Computed values

PbNi$_{4}$V$_{4}$Si$_{3}$ in P-43m, cubic / r²SCAN (remark: doubtful) / electronic DOS in a window of about ±0.4 eV centered on the Fermi energy: 0.765 states/eV per atom / spin polarization near the Fermi level: 91.01 % / largest local spin magnetic moment μ$_{spin}$: 1.635 Bohr magnetons
InGaO3 in R3c, -1.5% biaxial strain in the (0001) plane / AM05 / V/N: 11.1 Å³/atom; vs experiment: unstrained InGaO3 (P63/mmc): volume = 11.42 Å³/atom (diffraction)
GeSi$_{3}$O$_{8}$ in Pmmm, orthorhombic, uniaxial strain ∥ [001]: -1.5% / GW (G₀W₀@PBEsol) / calculated smallest direct gap: 6.842 eV
Zr$_{2}$PbBaS$_{6}$ in P4/mmm, tetragonal / MACE-MPA-0 (machine-learned potential) / E$_{f}$: -1.32 eV/atom
Al$_{3}$LuLa$_{2}$O$_{9}$ in Cmmm, orthorhombic, P = 1.5 GPa / PBE / calculated smallest direct gap: 3.625 eV
MoNbN$_{2}$ in P-6m2, hexagonal, biaxially strained by +1% in the (0001) plane / PBEsol / lattice parameter a: 2.961 Å / length of lattice vector c: 5.412 Å / calculated density: 8.762 g/cm³ / avg. NN distance r$_{NN}$: 2.173 Å / minimum first-shell distance around Mo: 2.166 Å / first-shell Mo bond distance (max.): 2.166 Å
beta-elemental tin in I4$_{1}$/amd, tetragonal / GFN1-xTB (tight binding) / V/N: 22.2 Å³/atom; vs experiment: volume = 27.05 Å³/atom (diffraction)
Ga$_{2}$Tl$_{2}$SeTe$_{3}$ in Pmm2, orthorhombic, P = 4.5 GPa / PBEsol / electronic DOS in a window of about ±0.2 eV centered on the Fermi energy: 0.420 states/eV per atom
LiCo6Bi4 in P-6m2 / rSCAN / magnetic moment: 0.77 Bohr magnetons per atom
disodium peroxide in P-62m, hexagonal / r²SCAN / V/N: 12.1 Å³/atom; vs experiment: volume = 12.48 Å³/atom (diffraction)
epsilon-bismuth sesquioxide in Pccn, orthorhombic, under biaxial strain of +1% in the (100) plane, other dimensions fixed / PBEsol / calculated smallest direct gap: 2.319 eV; vs experiment: unstrained Bi2O3 (β, tetragonal, P-421c): band gap = 2.58 eV
tetragonal barium metatitanate, under biaxial strain of +2% in the (001) plane, other dimensions fixed / rigid-ion Morse (force field) (remark: doubtful) / E(ε) − E(0): 10.71 meV atom⁻¹ / average in-plane stress (tensile positive): 6.328 GPa
ScTeCl, sheet, +1% uniaxial strain along a shortest lattice vector / r²SCAN / electron affinity χ: 4.91 eV
cadmium diphosphide in I4$_{1}$22, tetragonal / PBEsol / E$_{f}$: -0.11 eV/atom
elemental iron in Fm-3m, cubic / PBEsol (remark: doubtful) / calculated density: 9.368 g/cm³; vs experiment: Fe (α bcc, Im-3m): density = 7.9 g/cm³
calomel (mercury monochloride) / r2SCAN+rVV10 / directional harmonic mean hole mass ⟨1/m$_{h}$*⟩⁻¹: 1.210 m_0 / second-order elastic constant C$_{11}$: 24.10 GPa / second-order elastic constant C$_{12}$: 24.09 GPa / second-order elastic constant C$_{13}$: 21.32 GPa / second-order elastic constant C$_{33}$: 85.98 GPa; vs experiment: C11 = 18.75 GPa (Brillouin scattering), C12 = 17.1 GPa (Brillouin scattering), C13 = 15.6 GPa, C33 = 80.4 GPa (calomel, single crystal, 293 K)
rocksalt lithium bromide in Fm-3m, cubic / r²SCAN / calculated density: 3.505 g/cm³ / avg. NN distance r$_{NN}$: 2.740 Å / lattice parameter a: 5.480 Å / average of the 6 shortest interatomic distances from the Li site: 2.740 Å; vs experiment: density = 3.47 g/cm³ (rock salt, 295 K, X-ray density), a = 5.5 Å (rock-salt, powder X-ray diffraction)
Au2In6Sn in P-3m1, +1.2% biaxial strain in the (0001) plane / PBEsol / average in-plane stress (tensile positive): 1.149 GPa
Na$_{2}$Tl$_{2}$PBr in P4mm, tetragonal / MS2 / conduction-band effective mass: 0.33 m_0
Y3Sc2InN6 in P3m1 / PBEsol / V/N: 13.0 Å³/atom
MoSSe, sheet / PBE (remark: doubtful) / ionization potential (IP): 5.99 eV
NiCoSi$_{4}$ in P4/mmm, tetragonal / LAK / electronic DOS in a window of about ±0.2 eV centered on the Fermi energy: 0.172 states/eV per atom
Sr4HfO6 in R-3c / PBE / lattice parameter a: 10.02 Å / length of lattice vector c: 12.18 Å / calculated density: 5.875 g/cm³ / avg. NN distance r$_{NN}$: 2.285 Å
ZrSn$_{2}$SiO$_{6}$ in Amm2, orthorhombic / r2SCAN+rVV10 / calculated smallest direct gap: 2.329 eV